According to DFT (LDA), the gallium aluminum phosphide GaAlP2 (space group P-4m2, No. 115) has a direction-averaged hole mass m_h (harmonic mean) of 0.270 m_0.
At the DFT-PBE level, KCaF3 (potassium calcium fluoride) (space group Pm-3m, No. 221) (remark: doubtful) shows a direction-averaged hole mass m_h (harmonic mean) of 3.846 m_0.
According to GLLB-SC, the zirconium tin sulfide ZrSnS4 (space group I-4, No. 82) (remark: doubtful) has a direction-averaged hole mass m_h (harmonic mean) of 1.192 m_0.
According to DFT-PBE, GaB2N2P (space group I-4m2, No. 119) has a direction-averaged hole mass m_h (harmonic mean) of 0.340 m_0.
At the DFT-PBEsol level, the magnesium zinc oxide MgZnO2 (space group P3m1, No. 156) (remark: doubtful) shows a direction-averaged hole mass m_h (harmonic mean) of 0.743 m_0.
According to DFT (LDA), cubic boron arsenide (space group F-43m, No. 216) (at 12 GPa) has a direction-averaged hole mass m_h (harmonic mean) of 0.241 m_0.
At the PBEsol+D3(BJ) level, rock-salt SrO (space group Fm-3m) (remark: doubtful) shows a direction-averaged hole mass m_h (harmonic mean) of 0.810 m_0.
According to DFT-PBE, B2NP (space group Pmc2_1, No. 26) has a direction-averaged hole mass m_h (harmonic mean) of 0.311 m_0.
At the DFT-PBEsol level, MgZnSSe (space group Pmm2, No. 25) (biaxially strained by +0.8% in the (010) plane) shows a direction-averaged hole mass m_h (harmonic mean) of 0.407 m_0, a modulus of rigidity (Hill average) of 21.87 GPa, an isotropic Young's modulus in the Voigt–Reuss–Hill (VRH) scheme of 58.43 GPa, a ΔE vs. the undeformed cell of 0.629 meV/atom and a mean in-plane stress (negative in compression) of 0.777 GPa.
At the DFT-r2SCAN level, cristobalite-type boron phosphate (+3% biaxial (100) strain at constant perpendicular cell length) shows a direction-averaged hole mass m_h (harmonic mean) of 3.829 m_0, a ΔE vs. the undeformed cell of 11.13 meV/atom and a mean in-plane stress (negative in compression) of 6.141 GPa.
As measured, C (diamond, Fd-3m) has a hole mass of 1.1 m_e (single crystal, effective mass from Hall data, natural p-type, Hall measurements). According to GFN1-xTB (tight binding), cubic diamond (carbon) (uniaxial [001] strain of +1.6%) has a direction-averaged hole mass m_h (harmonic mean) of 0.423 m_0, a ΔE vs. the undeformed cell of 4.255 meV/atom and a σ_uniaxial (tensile > 0) of 15.35 GPa.
According to GLLB-SC, rock-salt CsF (space group Fm-3m) (-3% biaxial strain in the (001) plane, other dimensions held) (remark: doubtful) has a direction-averaged hole mass m_h (harmonic mean) of 1.048 m_0.
At the DFT-r2SCAN level, hexagonal Na3Sb (space group P63/mmc) shows a direction-averaged hole mass m_h (harmonic mean) of 0.353 m_0.
According to GLLB-SC, SnSiO4 (space group I-4, No. 82) (uniaxial ε_[001] = -3.6%, ε_⊥ = 0) (remark: doubtful) has a direction-averaged hole mass m_h (harmonic mean) of 3.752 m_0.
According to SCAN, the indium aluminum nitride InAlN2 (space group R-3m, No. 166) (remark: doubtful) has a direction-averaged hole mass m_h (harmonic mean) of 0.687 m_0.
At the WC level, the calcium beryllium arsenide CaBe2As2 (space group P-3m1, No. 164) shows a direction-averaged hole mass m_h (harmonic mean) of 0.215 m_0.
According to DFT (LDA), TiSiO4 (titanium orthosilicate) (space group F-43m, No. 216) (remark: doubtful) has a direction-averaged hole mass m_h (harmonic mean) of 1.609 m_0.
According to LAK, Sr2CaNSb (space group P4/mmm) has a direction-averaged hole mass m_h (harmonic mean) of 0.228 m_0.
At the DFT (LDA) level, Na4H3Cl (space group Pm-3m, No. 221) shows a direction-averaged hole mass m_h (harmonic mean) of 1.201 m_0, a modulus of rigidity (Hill average) of 19.72 GPa, an isotropic Young's modulus in the Voigt–Reuss–Hill (VRH) scheme of 47.86 GPa, a highest Γ-point phonon frequency of the simulation cell of 686.5 cm^-1, an E_mix (ref. NaCl and NaH, both Fm-3m) of 75.97 meV/atom and a Poisson's ratio (Hill) of 0.213.
As measured, InP (F-43m) at ambient pressure has a hole mass of 0.6 m_e (300 K). According to DFT-PBE, cubic indium phosphide (space group F-43m, No. 216) (at 8 GPa) has a direction-averaged hole mass m_h (harmonic mean) of 0.167 m_0.
In experiments on SnO2 (P42/mnm) at ambient pressure, the Young's modulus is 263 GPa (298 K), the C11 is 261.7 GPa (single crystal) and the C12 is 177 GPa (single crystal, ultrasonic pulse superposition). In experiments on SnO2 (rutile, P42/mnm) at ambient pressure, the shear modulus is 101.8 GPa. At the DFT-PBEsol level, tetragonal rutile tin dioxide (at 6 GPa) shows a direction-averaged hole mass m_h (harmonic mean) of 1.346 m_0, a modulus of rigidity (Hill average) of 85.80 GPa, an isotropic Young's modulus in the Voigt–Reuss–Hill (VRH) scheme of 227.9 GPa, an elastic stiffness coefficient c11 of 252.2 GPa and an elastic stiffness coefficient c12 of 202.9 GPa.
At the DFT (LDA) level, NaI (sodium iodide) (space group Fm-3m, No. 225) (at 0.5 GPa) shows a direction-averaged hole mass m_h (harmonic mean) of 0.689 m_0.
In the lab, GaP (sphalerite, F-43m) at ambient pressure shows a hole mass of 0.67 m_e. At the GLLB-SC level, zinc-blende gallium phosphide (at 0.5 GPa) shows a direction-averaged hole mass m_h (harmonic mean) of 0.243 m_0.
At the WC level, fluorite cadmium fluoride (space group Fm-3m, No. 225) (at 9 GPa) shows a direction-averaged hole mass m_h (harmonic mean) of 2.822 m_0.
In the lab, GeTe (R3m) shows a hole mass of 0.3 m_e (2e+20 carriers per cm³, density-of-states). According to GLLB-SC, α-germanium telluride (space group R3m, No. 160) (biaxially strained by +2% in the (0001) plane) has a direction-averaged hole mass m_h (harmonic mean) of 0.254 m_0.
According to PBE+D3(BJ), AlBAs2 (space group P-4m2, No. 115) (biaxially strained by +1% in the (001) plane) has a direction-averaged hole mass m_h (harmonic mean) of 0.221 m_0, a ΔE vs. the undeformed cell of 1.858 meV/atom and a mean in-plane stress (negative in compression) of 1.618 GPa.
At the DFT-PBE level, NaInO2 (sodium indate) (space group R-3m, No. 166) (remark: doubtful) shows a direction-averaged hole mass m_h (harmonic mean) of 1.885 m_0.
At the WC level, rock-salt strontium telluride (biaxially strained by +1.6% in the (001) plane) shows a direction-averaged hole mass m_h (harmonic mean) of 0.335 m_0, a ΔE vs. the undeformed cell of 4.678 meV/atom and a mean in-plane stress (negative in compression) of 1.379 GPa.
At the SCAN level, NaNCO (space group R3m) shows a direction-averaged hole mass m_h (harmonic mean) of 2.273 m_0.
According to DFT-PBEsol, A-type lanthanum oxide (remark: doubtful) has a direction-averaged hole mass m_h (harmonic mean) of 1.618 m_0.
In experiments on unstrained ZnS (P63mc), the hole mass is 1.4 m_e (along c, top). According to DFT-r2SCAN, wurtzite ZnS (space group P63mc) (-2% uniaxial strain along [0001]) has a direction-averaged hole mass m_h (harmonic mean) of 0.451 m_0.
At the WC level, NaNGeO (space group R3m, No. 160) shows a direction-averaged hole mass m_h (harmonic mean) of 1.314 m_0.